* BN (Fmm2), sheet, 4 layers: rev-vdW-DF2 calculated minimum direct band gap 4.048 eV; vs lab value: BN (hexagonal layered, P63/mmc): smallest direct gap 6.36 eV (film, 300 K, photocurrent excitation spectroscopy)
* In2GaPAs2 (Cm), (010)-oriented surface, 4.2 Å film: DFT (PBEsol) calculated minimum direct band gap 1.658 eV
* TaNbO5 (Cm), (010)-oriented surface, 5.8 Å film: PBE0@PBE calculated minimum direct band gap 5.260 eV
* alpha-LiSiNO, (100)-oriented surface, 10.4 Å film: HSE06@PBE calculated minimum direct band gap 5.148 eV
* AlNO4 (I-4), (100) surface, 6.9 Å film: PBE0@PBE calculated minimum direct band gap 5.145 eV
* Ga3Al2P5 (Cm): PBE+D4 calculated minimum direct band gap 2.022 eV
* ZnSiN2 (P3m1), (11-20)-oriented surface, 9.2 Å film: PBE0@PBE calculated minimum direct band gap 3.180 eV
* rutile (TiO2), (100)-oriented surface, 13.8 Å film: HSEsol calculated minimum direct band gap 3.696 eV; vs lab value: bulk TiO2 (rutile, P42/mnm): smallest direct gap 3.2 eV
* NbMoReS6 (Cm), sheet, 1 layer: r2SCAN+D3(BJ)-ATM calculated minimum direct band gap 1.383 eV
* AlSb (F-43m), (110) surface, 17.4 Å film: DFT (PBEsol) calculated minimum direct band gap 1.152 eV; vs lab value: bulk AlSb (F-43m): smallest direct gap 2.22 eV (300 K)
* Bi2Sb2SeTe5 (Cm): HSE06@PBE calculated minimum direct band gap 0.329 eV
* PbHgS2 (R3m), (11-20)-oriented surface, 8.2 Å film: HSE06@PBE calculated minimum direct band gap 2.366 eV